## Fe3Pt2Ni3 (Pmmm), +4.5% shear strain between [100] and [010]
DFT-r2SCAN results
density of states N(E) averaged over approximately E_F ± 0.2 eV: 0.517 states/eV per atom
spin polarization near the Fermi level: -48.20 %
highest spin magnetic moment among all atomic sites: 3.237 Bohr magnetons

## hexagonal cadmium telluride
PET-OMat-S (machine-learned potential) results
average volume per atom: 36.4 Å³ per atom
expt.: CdTe (F-43m): volume = 34.01 Å³/atom (diffraction)

## pre-perovskite PTO, ε_biax = +3.6% in the (001) plane, all other strains zero
DFT-PBEsol results
ΔE vs. the undeformed cell: 11.17 meV per atom
average in-plane stress (σ_xx + σ_yy)/2 (tensile > 0): 3.222 GPa

## CoNiSi₄ (R-3m, No. 166), -1% equibiaxial strain in (0001)
DFT-PBEsol results
computed E_gap: 0.00 eV

## Ru₃NiGeSi₃ (Pm, No. 6)
revTPSS results
remark: doubtful: it includes the strain energy of another functional's geometry
formation energy per atom: -0.57 eV per atom

## ordered Hg₀.₅Zn₀.₅S (P-3m1, No. 164)
PBEsol+D3(BJ) results
remark: doubtful: it relaxed to a cell whose proportions differ from the given one's by over 8%
lowest optical-branch frequency at the BZ center (negative for an imaginary mode): -62.16 1/cm

## Ti₄CdAlC₂ (P-6m2, No. 187), ε_biax = +1.6% in the (10-10) plane, all other strains zero
AM05 results
density of states N(E) averaged over approximately E_F ± 0.2 eV: 0.520 states/eV per atom

## Ba2BiNbO6 (Pmm2)
rVV10 results
lowest optical-branch frequency at the BZ center (negative for an imaginary mode): -136.0 1/cm

## B1 yttrium mononitride
PET-OMAD-S (machine-learned potential) results
average volume per atom: 14.3 Å³ per atom
expt.: volume = 14.65 Å³/atom (diffraction)

## ordered Sn₀.₁₂₅Si₀.₃₇₅Ge₀.₅ (Cm, No. 8), ε_biax = +1.5% in the (100) plane, all other strains zero
PET-OMat-S (machine-learned potential) results
ΔE vs. the undeformed cell: 5.062 meV per atom
average in-plane stress (σ_xx + σ_yy)/2 (tensile > 0): 2.213 GPa

## chromium oxybromide, nanosheet
DFT-r2SCAN results
electron affinity (EA): 4.62 eV

## Fe₃In (Pm-3m, No. 221), using the Pt₃In cell parameters
DFT-PBE results
net spin moment: 1.93 Bohr magnetons per atom

## ordered TiSi₀.₅Ge₀.₅ (P-6m2, No. 187), -1.6% equibiaxial strain in (0001)
optB88-vdW results
remark: without LO-TO splitting
top zone-centre optical mode: 395 1/cm

## Na2AgSn (P63/mmc), on the lattice of Na2MgSn
RPBE+D3 results
density of states N(E) averaged over approximately E_F ± 0.2 eV: 0.665 states/eV per atom

## TiNbN2 (P-6m2), +1% uniaxial strain along [0001]
DFT-PBEsol results
density of states N(E) averaged over approximately E_F ± 0.2 eV: 0.442 states/eV per atom
mean Fermi velocity ⟨v_F⟩: 3.742 10⁵ m/s
ΔE vs. the undeformed cell: 1.761 meV per atom
applied uniaxial stress (σ > 0 for tension): 5.894 GPa

## InGa3Al2N6 (P-4m2), -2.25% biaxial strain in the (110) plane
DFT-PBE results
ΔE vs. the undeformed cell: 9.533 meV per atom
average in-plane stress (σ_xx + σ_yy)/2 (tensile > 0): -5.820 GPa

## Sc₅In₂GaN₈ (Cm, No. 8), -0.75% strain applied along the [100] axis
DFT-PBEsol results
average volume per atom: 11.3 Å³ per atom

## Zn₂PBr (R3m, No. 160), using the Zn₂AsBr cell parameters
PBE+D3(BJ) results
average distance from each atom to its closest neighbor: 2.397 Å
average of the 4 shortest interatomic distances from the P site: 2.353 Å

## Ge₂Si (P3m1, No. 156)
DFT-HSE06 results
computed E_gap: 1.03 eV

## zinc germanium nitride (P2₁/c, No. 14)
DFT-PBE results
average volume per atom: 12.4 Å³ per atom
expt.: ZnGeN2 (Pna21): volume = 11.40 Å³/atom (diffraction)

## La₂ScNb (Pmm2, No. 25)
WC results
density of states N(E) averaged over approximately E_F ± 0.2 eV: 1.313 states/eV per atom
mean Fermi velocity ⟨v_F⟩: 2.545 10⁵ m/s

## InYAl₂N₄ (P3m1, No. 156)
GW (G0W0 from PBE) results
computed E_gap: 2.30 eV

## AgAlTe2 (Amm2), at 1 GPa
rev-vdW-DF2 results
density of states N(E) averaged over approximately E_F ± 0.2 eV: 0.242 states/eV per atom
mean Fermi velocity ⟨v_F⟩: 8.977 10⁵ m/s

## ordered SnS₁.₂₅Se₀.₇₅ (R3m, No. 160), -0.75% strain applied along the [1-100] axis
DFT-r2SCAN results
a: 7.455 Å
lattice constant c: 18.55 Å
mass per unit volume: 4.843 g/cm^3
average distance from each atom to its closest neighbor: 2.610 Å
minimum distance from Sn to its nearest neighbors: 2.572 Å
maximum distance from Sn to its first-shell neighbors: 2.711 Å

## Bi2Te3-type In2Te3 (R-3m)
PBE+D3(BJ) results
average volume per atom: 30.0 Å³ per atom
expt.: In2Te3 (F-43m): volume = 35.18 Å³/atom (diffraction)

## PbZrS₂F₂ (P4mm, No. 99)
SevenNet-0 (machine-learned potential) results
average volume per atom: 17.4 Å³ per atom

## LiLaBi₂O₇ (I-4m2, No. 119), strained +5.4% in shear between [100] and [001]
DFT (LDA) results
computed E_gap: 0.00 eV

## ScCr₃ZnO₈ (P6₃mc, No. 186)
DFT-r2SCAN results
net spin moment: 0.54 Bohr magnetons per atom

## Mg₂CuO₃ (Immm, No. 71)
RPBE+D3 results
net spin moment: 0.17 Bohr magnetons per atom

## SnSSe, sheet
DFT-PBE results
average two-dimensional elastic modulus E_2D: 60.40 N/m

## InAlPSb (P3m1)
DFT-PBEsol results
average volume per atom: 27.2 Å³ per atom

## Al3GaN2As2 (Fmm2), +4.5% shear strain between [001] and [010]
PET-OMat-S (machine-learned potential) results
ΔE vs. the undeformed cell: 6.688 meV per atom
shear stress σ_s: 2.918 GPa